Calculated properties

1. OsBe$_{3}$ (Pmmn): r2SCAN mean atomic volume 9 Å³ per atom
2. MnCr$_{2}$SbTe$_{2}$ (P$\bar{3}$m1): r2SCAN mean atomic volume 23 Å³ per atom
3. tetragonal KBiF6 (I4/m): PBE0 mean atomic volume 25 Å³ per atom; vs measured: KBiF6 (P-4c2): volume = 17.33 Å³/atom (diffraction)
4. CoO (P63/mmc): r2SCAN+U mean atomic volume 10 Å³ per atom; vs measured: CoO (Fm-3m): volume = 9.68 Å³/atom (diffraction)
5. brannerite-type MnV$_{2}$O$_{6}$: r2SCAN+rVV10 mean atomic volume 11 Å³ per atom; vs measured: volume = 11.39 Å³/atom (diffraction)
6. ScSeBr (R3m): r2SCAN+rVV10 mean atomic volume 27 Å³ per atom
7. Rb$_{6}$K$_{3}$Rh$_{2}$O$_{9}$ (P$\bar{1}$): r2SCAN mean atomic volume 21 Å³ per atom
8. K$_{2}$Li$_{2}$GeS$_{4}$ (C222): HSE06 mean atomic volume 23 Å³ per atom
9. GdMnSi (P4/nmm): r2SCAN mean atomic volume 20 Å³ per atom
10. Li$_{2}$BaMg (Fm$\bar{3}$m): r2SCAN mean atomic volume 32 Å³ per atom
11. TlIrO$_{2}$ (R$\bar{3}$m): HSE06+D3 mean atomic volume 13 Å³ per atom
12. CdNi$_{2}$F$_{7}$ (C2/c): r2SCAN+U mean atomic volume 13 Å³ per atom
13. Cs3NbSn5 (Cmcm): PBE mean atomic volume 42 Å³ per atom
14. BeCrO$_{2}$ (P4$_{2}$/mmc): r2SCAN+U mean atomic volume 9 Å³ per atom
15. Mn$_{4}$WS$_{8}$ (Cm): r2SCAN mean atomic volume 20 Å³ per atom
16. NiV$_{2}$S$_{4}$ (C2/m): r2SCAN mean atomic volume 16 Å³ per atom
17. Sr$_{3}$Mn$_{2}$Cu$_{2}$As$_{4}$ (Immm): r2SCAN mean atomic volume 22 Å³ per atom
18. Co$_{2}$Ga$_{5}$Ge (C2/m): r2SCAN mean atomic volume 15 Å³ per atom
19. KFeCr$_{4}$Se$_{8}$ (F$\bar{4}$3m): r2SCAN mean atomic volume 23 Å³ per atom
20. KLiS (P4/nmm): r2SCAN mean atomic volume 22 Å³ per atom
21. rock salt CsH (Fm$\bar{3}$m), no spin: r2SCAN+rVV10 mean atomic volume 31 Å³ per atom; vs measured: CsH (Fm-3m): volume = 32.40 Å³/atom (diffraction)
22. CaGeF$_{6}$ (R$\bar{3}$): HSE06 mean atomic volume 16 Å³ per atom
23. OsO$_{2}$ (P4$_{2}$/mnm): PBEsol mean atomic volume 11 Å³ per atom; vs measured: volume = 10.75 Å³/atom (diffraction)
24. Ta$_{3}$WB$_{3}$ (Cmcm): PBE mean atomic volume 12 Å³ per atom